1. tetragonal AgBaSb [#109]: PBEsol average volume per atom 30.7 Å^3/atom; vs measured: AgBaSb (P63/mmc): volume = 30.99 Å³/atom (diffraction)
2. orthorhombic Lu4P4PdPt3 [#42]: r2SCAN DOS near E_F (about ±0.4 eV) 0.338 states/eV per atom, maximum zone-centre vibrational frequency of the computational cell 384.5 cm⁻¹, mixing energy relative to LuPtP and LuPdP in the P-6m2 structure 0.539 meV atom⁻¹
3. Li2MgZnH6 [R3], at 12 GPa: r2SCAN static dielectric constant 10.9
4. gold (Au), -1.5% biaxial strain parallel to (111): LDA calculated electronic band gap 0.00 eV; vs measured: unstrained Au (Fm-3m): band gap = 0 eV (a metal, no gap)
5. orthorhombic AgBa2Cd3Ge4 [#21]: r2SCAN+SOC (remark: doubtful) DOS near E_F (about ±0.2 eV) 0.188 states/eV per atom
6. tetragonal BeMgP4SiSn [#82]: PBEsol lowest q = 0 optical phonon frequency ν_opt (minus sign if imaginary) 112.0 cm⁻¹, mean high-frequency relative permittivity 10.10, directionally averaged long-wavelength refractive index 3.178
7. monoclinic AgCdScSe3 [#8]: r2SCAN mean distance between the scandium site and the 4 closest atoms 2.576 Å
8. rhombohedral Ag2CdCl6Ge [#146]: r2SCAN hole effective mass m_h* harmonically averaged over directions 1.527 m_e
9. chalcopyrite zinc tin antimonide, +0.75% biaxial strain parallel to (110): GAM strain energy E_s 0.715 meV atom⁻¹, half-trace of the in-plane stress tensor (compression negative) 0.517 GPa
10. monoclinic InNaSTe [#9]: MACE-MPA-0 (machine-learned potential) average volume per atom 32.5 Å^3/atom
11. Ti2CoP [Amm2]: PBEsol DOS near E_F (about ±0.2 eV) 1.171 states/eV per atom, Fermi velocity averaged over the Fermi surface 1.994 10⁵ m/s, Voigt–Reuss–Hill shear modulus 71.85 GPa, isotropic Young's modulus in the Voigt–Reuss–Hill (VRH) scheme 190.3 GPa, unscreened plasma energy averaged over polarisation directions 3.300 eV, direction-averaged resistivity scaling figure of merit (ρ_0λ) 10.04 10⁻¹⁶ Ω m²
12. tetragonal AlGa2P3 [#119], +1.5% biaxial strain parallel to (001), zero out-of-plane strain: PBEsol calculated electronic band gap 1.45 eV
13. HfZr2S4Se2 [P-3m1]: HSE06+D3(BJ) calculated electronic band gap 1.10 eV
14. monoclinic HgMnSeTe [#8]: r2SCAN bulk modulus B 44 GPa
15. RuNO2F6 [Cmmm], at 1.5 GPa: rVV10 (remark: doubtful: it relaxed to a cell whose proportions differ from the given one's by over 8%) total magnetic moment per atom 0.30 μ_B/atom
16. tetragonal As6Hf4PbSn [#121], cell parameters taken from Hf4PbGeAs6: PBEsol nearest-neighbor distance averaged over all atoms 2.722 Å, mean distance between the tin site and the 8 closest atoms 2.809 Å
17. orthorhombic AgCo2Zr2 [#71]: HSEsol average volume per atom 16.4 Å^3/atom
18. monoclinic Au2CaGeSe2Te2 [#5]: rev-vdW-DF2 (remark: doubtful: it relaxed to a cell whose proportions differ from the given one's by over 8%) average volume per atom 29.0 Å^3/atom
19. 2H-CuO2Sc, at 7.5 gigapascals: PET-OMat-S+D3(BJ) (machine-learned potential) average volume per atom 12.1 Å^3/atom; vs measured: CuO2Sc (P63/mmc) at ambient pressure: volume = 12.78 Å³/atom (200 K, diffraction)
20. tetragonal ordered Li0.5Na0.5Cl [#122]: SevenNet-l3i5+D3(BJ) (machine-learned potential) lowest q = 0 optical phonon frequency ν_opt (minus sign if imaginary) 72.13 cm⁻¹
21. tetragonal Al2Ru3W [#123], +1% biaxial strain parallel to (100): r2SCAN average volume per atom 14.0 Å^3/atom
22. orthorhombic Al2GaGe2RuSc3 [#38]: PBEsol bulk modulus B 111 GPa
23. tetragonal CuNi2Si [#139]: r2SCAN enthalpy of formation -0.34 eV/atom
24. RhSn2 [Fm-3m], +1% biaxial strain in the (001) plane: HISS (remark: without LO-TO splitting) highest phonon wavenumber at q = 0 (without LO–TO splitting) 168 cm⁻¹